crystal & space group & theory & result & measured \\
\hline
AlO3Sc perovskite & Pnma & r2SCAN0 & electronic permittivity 3.71; lowest optical vibration at Γ 154 cm⁻¹; highest vibration at Γ, with the longitudinal shift 846 cm⁻¹ & - \\
defect chalcopyrite HgIn2Te4 & I-4 & r²SCAN & electronic permittivity 9.71 & HgIn2Te4 (defect stannite, I-42m): electronic permittivity = 8.53 (single crystal, along c, 300 K, infrared reflectivity) \\
monoclinic In2O7Si2 & C2/m & r2SCANh & electronic permittivity 3.12; lowest optical vibration at Γ 112 cm⁻¹; highest vibration at Γ, with the longitudinal shift 1229 cm⁻¹ & - \\
double perovskite Ba2CaO6Te & - & r2SCANh & electronic permittivity 3.55; lowest optical vibration at Γ 42 cm⁻¹; highest vibration at Γ, with the longitudinal shift 763 cm⁻¹ & - \\
SrMoO4 & C2/m & HSE06 & electronic permittivity 2.66; lowest optical vibration at Γ 9 cm⁻¹; highest vibration at Γ, with the longitudinal shift 1004 cm⁻¹ & - \\
monoclinic Pb3Tb14Se24 (lead terbium selenide) & C2 & r²SCAN & electronic permittivity 9.45 & - \\
monoclinic Sc2Sn2O7 (scandium tin oxide) & P2_1/c & r²SCAN & electronic permittivity 3.84; lowest optical vibration at Γ -80 cm⁻¹; highest vibration at Γ, with the longitudinal shift 982 cm⁻¹ & - \\
orthorhombic ordered Ga0.5Al0.5N & Pna2_1 & r²SCAN & electronic permittivity 4.75; lowest optical vibration at Γ 164 cm⁻¹; highest vibration at Γ, with the longitudinal shift 851 cm⁻¹; polar coupling factor 1/ε∞ − 1/ε0 0.0989 & Ga0.5Al0.5N (alloy, P63mc): electronic permittivity = 4.4 (film, in the basal plane, infrared ellipsometry) \\
ilmenite-type MgO3Ti & - & r²SCAN & electronic permittivity 4.38; lowest optical vibration at Γ 227 cm⁻¹; highest vibration at Γ, with the longitudinal shift 815 cm⁻¹; mean frequency of the polar vibrations 328 cm⁻¹ & - \\
Rb2W(O2)4 & R-3c & r2SCANh & electronic permittivity 2.51; lowest optical vibration at Γ 16 cm⁻¹; highest vibration at Γ, with the longitudinal shift 957 cm⁻¹ & - \\
chalcopyrite-type LiN2P & - & r2SCANh & electronic permittivity 3.89; lowest optical vibration at Γ 320 cm⁻¹; highest vibration at Γ, with the longitudinal shift 1202 cm⁻¹ & - \\
orthorhombic As3OSr3Ta & Pnma & r²SCAN & electronic permittivity 6.60; lowest optical vibration at Γ 25 cm⁻¹; highest vibration at Γ, with the longitudinal shift 692 cm⁻¹; mean frequency of the polar vibrations 119 cm⁻¹; least principal static permittivity 9.74 & - \\
ilmenite-type GeMgO3 & R-3 & r2SCANh & electronic permittivity 3.27; lowest optical vibration at Γ 209 cm⁻¹; highest vibration at Γ, with the longitudinal shift 774 cm⁻¹ & - \\
monoclinic GaNaO5Te & C2/c & r2SCANh & electronic permittivity 3.19; lowest optical vibration at Γ 68 cm⁻¹; highest vibration at Γ, with the longitudinal shift 882 cm⁻¹ & - \\
kuksite (O14P2Pb3TeZn3) & - & r2SCANh & electronic permittivity 3.56; lowest optical vibration at Γ 41 cm⁻¹; highest vibration at Γ, with the longitudinal shift 1122 cm⁻¹ & - \\
Bi6O8S & R-3 & r2SCANh & electronic permittivity 5.79; lowest optical vibration at Γ 57 cm⁻¹; highest vibration at Γ, with the longitudinal shift 648 cm⁻¹ & - \\
rhombohedral ordered GeTe0.75Se0.25 & R3m & HSEsol & electronic permittivity 35.42; lowest optical vibration at Γ 57 cm⁻¹; highest vibration at Γ, with the longitudinal shift 188 cm⁻¹ & - \\
KNa2BaFeTi3Si4O18 & P1 & HSE06, on the structure from r2SCAN+U & electronic permittivity 3.22 & - \\
tetragonal Cd2GeP4Sn & I-4 & HSEsol & electronic permittivity 9.91; lowest optical vibration at Γ 64 cm⁻¹; highest vibration at Γ, with the longitudinal shift 396 cm⁻¹ & - \\
ilmenite-type BiNaO3 & - & r2SCANh & electronic permittivity 3.76; lowest optical vibration at Γ 101 cm⁻¹; highest vibration at Γ, with the longitudinal shift 606 cm⁻¹ & - \\
HfSnO4 & Cmmm & r²SCAN & electronic permittivity 4.18; lowest optical vibration at Γ 121 cm⁻¹; highest vibration at Γ, with the longitudinal shift 778 cm⁻¹; mean frequency of the polar vibrations 258 cm⁻¹; least principal static permittivity 14.2 & - \\
CuMoO4-III & P-1 & HSE06, on the structure from r2SCAN+U & electronic permittivity 5.25 & - \\
GdVO4 & I41/amd & HSE06, on the structure from r2SCAN+U & electronic permittivity 3.83 & - \\
SrIn2S4 & Fddd & r2SCANh & electronic permittivity 4.87; lowest optical vibration at Γ 47 cm⁻¹; highest vibration at Γ, with the longitudinal shift 369 cm⁻¹ & - \\